Computed values

Sc3Mg3Pt2 in P-62m by DFT (r2SCAN) -> density of states at the Fermi level 0.64 per eV per atom
TlCaBiO4 in Imma by DFT (r2SCAN) -> energy separation ΔE to the next valence band 0.15 eV
ZrCl (zirconium monochloride) in R-3m by r2SCAN+rVV10 -> Re(ε) at 633 nm 10, imaginary permittivity ε″ at 633 nm 6.7
TaVMoO6 in P-31c by r2SCAN+U -> electron occupation of the 5d subshell per tantalum atom 2.3, EF-referenced center of mass of the occupied Ta 5d partial DOS -5.64 eV, electron occupation of the 3d subshell per vanadium atom 3.1, EF-referenced center of mass of the occupied V 3d partial DOS -2.61 eV, electron occupation of the 4d subshell per molybdenum atom 3.7, EF-referenced center of mass of the occupied Mo 4d partial DOS -4.07 eV
Nd2Ni2Cd in P4/mbm by DFT (r2SCAN) -> shear elastic modulus 28.2 GPa, Young modulus 74.9 GPa, ν 0.33, density ρ 8.06 g/cm3, hydrostatic bulk modulus 72.8 GPa, universal anisotropy index (5G_V/GR + KV/KR − 6) 0.63
CaLa3Pd12 in P4/mmm by DFT (r2SCAN) -> electron occupation of the 5d subshell per lanthanum atom 2.2, EF-referenced center of mass of the occupied La 5d partial DOS -2.95 eV, electron occupation of the 4f subshell per lanthanum atom 0.3, EF-referenced center of mass of the occupied La 4f partial DOS -2.36 eV, electron occupation of the 4d subshell per palladium atom 9.4, EF-referenced center of mass of the occupied Pd 4d partial DOS -2.51 eV
Ag5In2 in C2/c by DFT (r2SCAN) -> average volume per atom 18.8 Å³ per atom
Cm2Br3 in C2/m by r2SCAN+rVV10 -> electron band mass 5.30 m0
RbIF4 in C2/c by DFT (r2SCAN) -> electron eff. mass (8° off the (100) normal) 1.4 m0, me* at 8° from c 3.3 m0, effective electron mass in the b direction 4.5 m0
Sr5Si3 in I4/mcm by DFT (r2SCAN) -> ΔEf -0.48 eV atom⁻¹ [expt.: formation enthalpy = -350 kJ/mol, or -0.454 eV/atom (powder, 298 K, Knudsen effusion mass spectrometry and weight loss)]
CoPt3Te8 in C2/m by r2SCAN+rVV10 -> optical reflectivity R at 450 nm 57 %, optical reflectivity R at 550 nm 61 %, optical reflectivity R at 633 nm 58 %, optical reflectivity R at 650 nm 58 %
BaCeAgTe2Se in Cmcm by r2SCAN+rVV10 -> DOS effective mass md* of the conduction band 0.77 m0, conduction band effective density of states Nc at room temperature 1.7e+19 per cm³, ΔE to next CB (same spin) 0.13 eV, valence-band density-of-states effective mass 29 m0, valence band effective density of states Nv at room temperature 3.9e+21 per cm³, separation of the two highest valence bands in the VBM spin channel 0.00 eV